Simulation summary

Hg2BrF3 (space group C2/m) by r2SCAN+rVV10 shifted to the HSE06 gap => n∞ 1.98, electronic part of the relative permittivity (εel) 3.92, n at 589 nm 2.06, optical birefringence (λ → ∞) 0.207, birefringence at a wavelength of 589 nm 0.241, direct optical absorption onset E_onset at 1 μm⁻¹ 2.72 eV
rhombohedral CeCu2Cl6 (space group R3) by r2SCAN+rVV10 shifted to the HSE06 gap => n∞ 2.28, electronic part of the relative permittivity (εel) 5.20, n at 589 nm 2.93, optical birefringence (λ → ∞) 0.342, birefringence at a wavelength of 589 nm 0.152, direct optical absorption onset E_onset at 1 μm⁻¹ 1.81 eV
Na3CePu2S6 (space group C2/m) by r2SCAN shifted to the HSE06 gap => n∞ 2.16, electronic part of the relative permittivity (εel) 4.66, n at 589 nm 2.26, optical birefringence (λ → ∞) 0.217, birefringence at a wavelength of 589 nm 0.298, direct optical absorption onset E_onset at 1 μm⁻¹ 2.50 eV
BaAg2SiS4 (space group I222) by r2SCAN shifted to the HSE06 gap => n∞ 2.35, electronic part of the relative permittivity (εel) 5.54, n at 589 nm 2.48, optical birefringence (λ → ∞) 0.121, birefringence at a wavelength of 589 nm 0.139, direct optical absorption onset E_onset at 1 μm⁻¹ 3.27 eV
3R-Lu2CCl2 by r2SCAN+rVV10 shifted to the HSE06 gap => n∞ 2.56, electronic part of the relative permittivity (εel) 6.55, n at 589 nm 2.77, optical birefringence (λ → ∞) 0.335, birefringence at a wavelength of 589 nm 0.396, direct optical absorption onset E_onset at 1 μm⁻¹ 1.85 eV
monoclinic BiBeF5 (space group C2/c) by r2SCAN shifted to the HSE06 gap + SOC => n∞ 1.57, electronic part of the relative permittivity (εel) 2.47, n at 589 nm 1.60, optical birefringence (λ → ∞) 0.095, birefringence at a wavelength of 589 nm 0.114, Abbe number Vd 28
orthorhombic CsGaO2 (space group Pbca) by r2SCAN shifted to the HSE06 gap => n∞ 1.78, electronic part of the relative permittivity (εel) 3.17, n at 589 nm 1.81, optical birefringence (λ → ∞) 0.004, birefringence at a wavelength of 589 nm 0.004, Abbe number Vd 42
monoclinic CaCoSi2O6 (space group C2/c) by r2SCAN+U shifted to the HSE06 gap => n∞ 1.72, electronic part of the relative permittivity (εel) 2.95, n at 589 nm 1.74, optical birefringence (λ → ∞) 0.031, birefringence at a wavelength of 589 nm 0.032, Abbe number Vd 63
trigonal BiTeI (space group P3m1) by r2SCAN+rVV10 shifted to the HSE06 gap => n∞ 3.36, electronic part of the relative permittivity (εel) 11.3, n at 589 nm 4.39, optical birefringence (λ → ∞) 0.220, birefringence at a wavelength of 589 nm 0.698, direct optical absorption onset E_onset at 1 μm⁻¹ 1.77 eV; vs measured: electronic permittivity = 19 (in the basal plane)
rhombohedral Ga2ZrI6 (space group R-3) by r2SCAN+rVV10 shifted to the HSE06 gap => n∞ 2.70, electronic part of the relative permittivity (εel) 7.28, n at 589 nm 3.03, optical birefringence (λ → ∞) 0.468, birefringence at a wavelength of 589 nm 0.786, direct optical absorption onset E_onset at 1 μm⁻¹ 1.72 eV
cubic K2NaIrH6 (space group Fm-3m) by r2SCAN shifted to the HSE06 gap => n∞ 1.83, electronic part of the relative permittivity (εel) 3.35, n at 589 nm 1.87, Abbe number Vd 27, direct optical absorption onset E_onset at 1 μm⁻¹ 5.09 eV, calculated absorption threshold measured from the band-gap energy 1.21 eV
monoclinic K3Ba2PaO6 (space group C2/m) by r2SCAN shifted to the HSE06 gap => n∞ 1.79, electronic part of the relative permittivity (εel) 3.22, n at 589 nm 1.82, optical birefringence (λ → ∞) 0.057, birefringence at a wavelength of 589 nm 0.062, Abbe number Vd 38
monoclinic In2PaBr4Cl2 (space group C2/m) by r2SCAN+rVV10 shifted to the HSE06 gap => n∞ 1.96, electronic part of the relative permittivity (εel) 3.83, n at 589 nm 2.01, optical birefringence (λ → ∞) 0.037, birefringence at a wavelength of 589 nm 0.043, Abbe number Vd 26
scheelite-type NaErW2O8 (space group I-4) by r2SCAN shifted to the HSE06 gap => n∞ 2.02, electronic part of the relative permittivity (εel) 4.09, n at 589 nm 2.06, optical birefringence (λ → ∞) 0.053, birefringence at a wavelength of 589 nm 0.057, Abbe number Vd 36
rhombohedral Mg2(BO3)F (space group R-3c) by r2SCAN shifted to the HSE06 gap => n∞ 1.39, electronic part of the relative permittivity (εel) 1.92, n at 589 nm 1.39, optical birefringence (λ → ∞) 0.050, birefringence at a wavelength of 589 nm 0.052, Abbe number Vd 71
cubic Cs2TlCuF6 (space group Fm-3m) by r2SCAN shifted to the HSE06 gap => n∞ 2.15, electronic part of the relative permittivity (εel) 4.64, n at 589 nm 3.11, direct optical absorption onset E_onset at 1 μm⁻¹ 1.71 eV, calculated absorption threshold measured from the band-gap energy 0.01 eV, direct optical absorption onset E_onset at 10 μm⁻¹ 1.84 eV